Simulation summary

rev-vdW-DF2 gives BS (P6_3/mmc, no. 194) a volume of 14 Å³/atom.

DFT-r2SCAN predicts that the (112) face of WYN2 (Pnma, no. 62) has a work function of 3.9 eV.

r²SCAN+U linear response, Monte Carlo gives BiPdGd (F-43m, no. 216) (transition: Néel) a Néel temperature by linear response of 19 K. When it is measured, the Néel temperature is 13.2 K (from the heat capacity and magnetisation, on a single crystal).

perturbation theory (r²SCAN) predicts that MoLu2O6 (C2/c, no. 15) has an electronic permittivity, as AMSET was given it of 4.6.

DFT-r2SCAN gives the (01-11) surface of Ga3O3(AsO4) (R3m) (remark: may be polar) a surface energy of 1.4 J/m2.

DFT-r2SCAN predicts that Au4Tl2Si (C2/m) has a formation energy of -0.1 eV/atom.

r²SCAN+rVV10 predicts that Bi2Se2S (Pnma) has a bulk modulus of 36 GPa.

DFT-HSE06 predicts that BeMgSi2P4 (I-4, no. 82) has a magnetic moment of 0.0 μB/atom.

r²SCAN, from the optical spectrum predicts that Th2GeSi (Pmc2_1, no. 26) has a plasma energy of the free electrons of 2.57 eV.

HSEsol gives Cu2SiTe3 (Cc) a volume of 25 Å³/atom.

DFT-r2SCAN gives Hf3ScSi4 (Pm, no. 6) a highest vibration at Γ, without the longitudinal shift of 406 cm⁻¹, a lowest optical vibration of 112 cm⁻¹ and a frequency of Sc in step with its own copies of 241.5 cm⁻¹.

DFT-r2SCAN predicts that Ga4Bi2O9 (P2_12_12, no. 18) has a theoretical band gap of 3.4 eV. Experiment gives Ga4Bi2O9 (Pbam) a band gap of 2.75 eV (powder).

r²SCAN+rVV10 predicts that Dy2GeO5 (C2/c, no. 15) has a volume of 14 Å³/atom.

isotropic Eliashberg theory in r²SCAN gives Mo3Zr3P2N (P-62m, no. 189) a superconducting temperature by isotropic Eliashberg theory of 0.7 K.

Boltzmann equation in r²SCAN, with Lu's mass set to 45 predicts that Sn2Lu2O7 (Fd-3m, no. 227) (temperature: 300, mass of: Lu, mass: 45.0) has a mean lattice thermal conductivity at 300 K by the Boltzmann equation in r2SCAN, with one element's mass changed of 4.01 W/(m K), a lattice thermal conductivity in its best direction at 300 K by the Boltzmann equation in r2SCAN, with one element's mass changed of 4.01 W/(m K), a lattice thermal conductivity in its worst direction at 300 K by the Boltzmann equation in r2SCAN, with one element's mass changed of 4.01 W/(m K), a ratio of the best direction's lattice thermal conductivity to the worst's at 300 K by the Boltzmann equation in r2SCAN, with one element's mass changed of 1.00, a mean lattice thermal conductivity with one isotope of each element at 300 K by the Boltzmann equation in r2SCAN, with one element's mass changed of 4.01 W/(m K) and a mean width of the phonons, as a share of their frequency, at 300 K by the Boltzmann equation in r2SCAN, with one element's mass changed of 5.91 %.

DFT-r2SCAN gives the (111) face of YGd3O6 (Ia-3, no. 206) an ionization potential of 5.4 eV.

r²SCANh gives CdMgSi2P4 (I-4, no. 82) a volume of 21 Å³/atom.

r²SCAN+rVV10 gives ZnHg2MgTe4 (I-4, no. 82) a formation energy of -0.5 eV/atom.

DFT-HSE06 predicts that In2Ag2TeSe3 (C2, no. 5) has a volume of 30 Å³/atom.

optB86b-vdW predicts that K2CdC2O6 (R-3m, no. 166) has a formation energy of -1.7 eV/atom.

r²SCAN+rVV10 gives Bi8Pd3Co (P2/m, no. 10) a density of 11.22 g/cm³, an energy above competing phases of 61 meV/atom, a cohesive energy of 3.33 eV/atom and a states at Fermi level of 0.45 per eV per atom.

DFT-r2SCAN gives CuBaSi2O6 (I4/mmm, no. 139) a volume of 14 Å³/atom. In the lab, CuBaSi2O6 (I41/acd) shows a volume of 13.86 Å³/atom (diffraction).

r²SCAN+rVV10 gives hexagonal TiBaS3 (P6_3/mmc, no. 194) a spin polarisation of the current, negative for the minority spin of 0.00 %, a root-mean-square Fermi velocity of 2.20 10⁵ m/s, a lowest plasma frequency of any direction of 0.53 eV, a resistivity times mean free path of 370.5 10⁻¹⁶ Ω m², a resistivity times mean free path, along the best axis of 338.1 10⁻¹⁶ Ω m² and a resistivity times mean free path, along the worst axis of 389.2 10⁻¹⁶ Ω m².

Boltzmann equation in r²SCAN+rVV10 predicts that GaS (R-3m, no. 166) has a share of the lattice thermal conductivity that is tunnelling between modes at 300 K by the Boltzmann equation in r2SCAN of 0.23 %, a ratio of the best direction's lattice thermal conductivity to the worst's at 300 K by the Boltzmann equation in r2SCAN of 12.01, a lattice thermal conductivity in its worst direction at 300 K by the Boltzmann equation in r2SCAN of 2.78 W/(m K), a mean width of the phonons, as a share of their frequency, at 300 K by the Boltzmann equation in r2SCAN of 0.53 %, a mean lattice thermal conductivity at 300 K by the Boltzmann equation in r2SCAN of 23.15 W/(m K) and a mean lattice thermal conductivity in r2SCAN with dispersion forces at 300 K in grains of 20 nm of 4.74 W/(m K). Experiment gives GaS (P63/mmc) a thermal conductivity of 10 W/(m K) (single crystal, in the basal plane, 295 K, steady-state heat flow).

r²SCAN+rVV10 predicts that Sn2LiSe3 (Immm, no. 71) has a volume of 24 Å³/atom.

HSE06 with spin-orbit coupling predicts that ZrTe4 (P2_1/m, no. 11) has a band gap by HSE06 with spin-orbit coupling of 0.35 eV, an inversion energy by HSE06 (negative if inverted) of 0.43 eV and a topological band gap by HSE06 of 0.00 eV.

r²SCAN, with independent particles predicts that Y2Pt (Pnma) has a film's extinction coefficient k at 248 nm of 2.21 and a film's refractive index n at 248 nm of 2.27.

the Boltzmann equation for a metal (on r²SCAN's electron-phonon coupling, with PBEsol's spin-orbit correction) predicts that Ta3HfC4 (R-3m, no. 166) (spin-orbit: if heavy) has a phonon-limited resistivity at 300 K in r2SCAN, with any correction for spin-orbit coupling of 26.84 μΩ cm, a phonon-limited resistivity at 300 K along the best direction in r2SCAN, with any correction for spin-orbit coupling of 26.41 μΩ cm, a ratio of the highest to the lowest resistivity by direction in r2SCAN, with any correction for spin-orbit coupling of 1.05, a mean free path of electrons at 300 K in r2SCAN, with any correction for spin-orbit coupling of 4.3 nm, a Drude lifetime of the electrons at 300 K of 4.87 fs and a resistivity at 300 K of a square wire 8 nm wide in r2SCAN, with any correction for spin-orbit coupling of 39.9 μΩ cm.

DFT-r2SCAN gives Ni3U2Si6 (Cmmm, no. 65) a largest atomic moment of 2.20 μB, a magnetisation of 0.00 T and a size of the spin polarisation at Fermi level of 0.00 %.

DFT-r2SCAN predicts that PbTi3O (Cmcm, no. 63) has a formation energy of -1.2 eV/atom.

r²SCAN+D4 with independent particles and HSE06's gap, at long wavelengths predicts that orthorhombic GeSe (gap: HSE06, wavelength: 589, thickness: 500) has a long-wave refractive index by independent particles of 3.44 and a long-wave birefringence by independent particles of 0.088. Measurements on it find a refractive index of 4.25 (at 589 nm).

DFT-PBEsol predicts that B2 PdBe (Pm-3m) has a resistivity at 300 K of 10 μΩ cm.